DFT results

monoclinic ordered Ge0.5Si2.5N4 [Pm, monoclinic], -1% [010] uniaxial strain; PBEsol; theoretical minimum direct band gap: 4.094 eV
perovskite BaZrS3 [Pnma]; r2SCAN; theoretical minimum direct band gap: 1.082 eV [observed: band gap = 1.83 eV (distorted perovskite, powder, diffuse reflectance and transmittance)]
orthorhombic ordered Hf0.5Ti0.5O2 [Pmn21, orthorhombic], at 20 gigapascals; optB88-vdW; theoretical minimum direct band gap: 2.502 eV
tetragonal Pb3Zr2SnO9 [P4mm, tetragonal], at the lattice parameters of Pb3Ti2SnO9; PBEsol; theoretical minimum direct band gap: 2.692 eV
Hf2ZrO6 [Immm]; PBE0; theoretical minimum direct band gap: 5.969 eV
tetragonal LiCl [I4/mmm, tetragonal]; r²SCAN+D4; theoretical minimum direct band gap: 6.653 eV [observed: LiCl (rock salt, Fm-3m): band gap = 9.4 eV (mostly low-temperature values)]
cubic ZnS, under uniaxial strain of -2.4% in the [110] direction, other dimensions fixed; PBE; theoretical minimum direct band gap: 2.014 eV [observed: unstrained ZnS (zincblende, F-43m): band gap = 3.54 eV (300 K, direct)]
cubic ordered Ga0.25Al0.75N [P-43m, cubic]; GW (G0W0 from PBEsol); theoretical minimum direct band gap: 4.774 eV [observed: Ga0.25Al0.75N (alloy, wurtzite, P63mc): band gap = 5.25 eV (film, 300 K, deep-UV photoluminescence)]
ScBN2 [Pna21]; B3LYP; theoretical minimum direct band gap: 3.543 eV
α-Si3N4 [P31c, trigonal], +1.6% [0001] uniaxial strain; PBE0@PBE; theoretical minimum direct band gap: 7.096 eV [observed: unstrained Si3N4 (P31c): optical gap = 5.6 eV (powder, diffuse reflectance edge)]
tetragonal RbCaInP2 [P-4m2, tetragonal], (001) in-plane biaxial strain of -1.2%; GW (G0W0 from PBE); theoretical minimum direct band gap: 1.801 eV
TiSnTeSSe2, sheet, +2% biaxial strain in its plane; HSE06 (remark: doubtful: the step to a band edge, which was taken from another method's bands, may not hold here); theoretical minimum direct band gap: 0.444 eV